First-principles data

VRu2Si [Fm-3m], at 10 GPa by DFT (PBEsol) (remark: not the ground state) => mean atomic volume 12 Å3/atom
GaB [R3m] by r²SCAN+SOC => mean atomic volume 12 Å3/atom
rhombohedral BaHfAs2 [No. 166] by OFR2 => mean atomic volume 26 Å3/atom
tetragonal YMoGa [No. 129] by DFT (PBEsol) => mean atomic volume 20 Å3/atom
rhombohedral BSiPN4 [No. 146] by TM => mean atomic volume 12 Å3/atom
tetragonal Ba2Ca2Sb2O [No. 139] by WC => mean atomic volume 29 Å3/atom
MnCo [Pm-3m], +2.4% biaxial strain in the (110) plane by MEAM (force field) => mean atomic volume 12 Å3/atom
zinc-blende indium(III) nitride by SCAN+rVV10 => mean atomic volume 16 Å3/atom [experimental value: InN (P63mc): volume = 15.39 Å³/atom (diffraction)]